DFT (r2SCAN) predicts that VSn₈Zn₇Cu₁₆S₃₂ (space group P1, triclinic) (remark: the magnetic order is undecided) has a net magnetization of 0.05 μB per atom. DFT (r2SCAN) gives PtNbSi (space group Pnma, orthorhombic) a crystal density of 11.52 g/cm3, an energy relative to competing phases of -108 meV atom⁻¹, a cohesive energy of 6.46 eV per atom and a DOS at E_F of 0.49 per eV per atom. r2SCAN+rVV10 predicts that the (0001) facet of GaAg₅ (space group P-62m, hexagonal) has a surface energy σ of 1.16 J/m2. DFT (r2SCAN) gives the (221) facet of AlMoRu₂ (space group Fm-3m, cubic) a work function φ of 4.52 eV. DFT (r2SCAN) gives Nb₂CH₂ (space group P-3m1, trigonal) a compression modulus of 216 GPa. DFT (r2SCAN) gives Sc₁₆Pt₁₅GeO₅₆ (space group R-3m, rhombohedral) a volume per atom of 10.8 Å³/atom. DFT (r2SCAN) predicts that In₉Ni₄La₁₁ (space group Cmmm, orthorhombic) has a crystal density of 7.10 g/cm3, an energy relative to competing phases of -4 meV atom⁻¹, a cohesive energy of 4.06 eV per atom and a DOS at E_F of 0.61 per eV per atom. hybrid DFT (HSE06) predicts that ZrGe₄O₁₀ (space group P-1, triclinic) has a calculated bandgap energy of 3.99 eV. DFT (r2SCAN) gives a neutral missing aluminum atom (V_Al) in AlSc₂N (space group C2/c, monoclinic) (Al-rich) an E_form of 2.08 eV. DFT (r2SCAN) gives Nb₅Ge₃C (space group P6₃/mcm, hexagonal) a crystal density of 8.36 g/cm3, an energy relative to competing phases of -10 meV atom⁻¹, a cohesive energy of 6.32 eV per atom and a DOS at E_F of 0.38 per eV per atom. r2SCAN+rVV10 gives tristrontium tellurate (space group P2₁/c, monoclinic) a G of 55 GPa and a Young's modulus (Y) of 142 GPa. r2SCAN+rVV10 predicts that calcite-type gallium orthoborate has a Debye velocity v_D of 5.38 km/s, a max. P-wave velocity V_P over all directions of 9.69 km/s, a minimum sound velocity over all directions of 4.25 km/s, a polycrystalline specific acoustic impedance ρv_L of 43.7 MRayl and a κ_min (Cahill, 300 K) of 1.68 W/(m K). r2SCAN+U+rVV10 gives VCa₂O₃ (space group P-3m1, trigonal) a formation enthalpy of -2.91 eV per atom. DFT (r2SCAN) predicts that SnGeTe3 (space group P-31m) has a G of 9 GPa and a Young's modulus (Y) of 23 GPa. hybrid DFT (HSE06) gives tetradymite (Bi₂Te₂S) a calculated direct gap E_g^dir of 0.84 eV and a calculated SOC-corrected band gap of 0.10 eV. Measurements on it find a band gap of 0.22 eV (polycrystal, from the Seebeck coefficient against temperature). DFT (r2SCAN) predicts that ThCr2Si2-type Cu₂BaS₂ has a crystal density of 5.71 g/cm3, an energy relative to competing phases of 12 meV atom⁻¹ and a cohesive energy of 4.26 eV per atom. DFT (r2SCAN) gives Zr2CoCuSn2 (space group P3m1) an elongation of the equilibrium crystal shape of 1, an equilibrium crystal shape (ECS) flatness of 1.125, a percentage of total facet area from the dominant form in the equilibrium morphology of 32 %, a weighted surface energy of the Wulff shape of 1.66 J/m2, a formation energy of a 5 nm nanoparticle of -0.221 eV per atom and a degree of sphericity of the equilibrium crystal habit of 0.95. DFT (r2SCAN) gives Sn₄Zr₅ (space group P6₃/mcm, hexagonal) a net magnetization of 0.00 μB per atom. r2SCAN+rVV10 gives Tl₂TeS₄ (space group C2/m, monoclinic) a hole effective mass in the lightest direction of 0.19 m_0, a largest principal effective mass of holes of 1.86 m_0, a depth of the highest opposite-spin valence state below the valence band maximum of 0.00 eV and an energy separation between the highest and second-highest valence bands at the VBM k-point of 1.02 eV. RPBE predicts that the (101) facet of Al₄Co₂Fe (space group I4/mmm, tetragonal) has a surface energy σ of 1.72 J/m2. DFT (r2SCAN) gives interstitial Be in Li5Sr2Pd5 (space group Pmmm) (remark: with one Li atom pushed out of its site, with the framework broken) an interstitial beryllium binding energy of -0.26 eV. r2SCANh gives Ti₁₅PtSr₄Ba₁₂O₄₈ (space group Cm, monoclinic) a formation enthalpy of -3.33 eV per atom. DFT (r2SCAN) predicts that the (210) facet of CsCl-type PdLi (space group Pm-3m, cubic) has a surface energy σ of 1.20 J/m2. r2SCAN+rVV10 gives Al₅CuO₈ (space group F-43m, cubic) a volume per atom of 9.2 Å³/atom.